Experiment gives HfRu (Pm-3m) a formation enthalpy of -184 kJ/mol, or -0.951 eV per atom (by calorimetry). According to revPBE+D3, B2 HfRu [Pm-3m] has a formation energy of -0.8 eV per atom.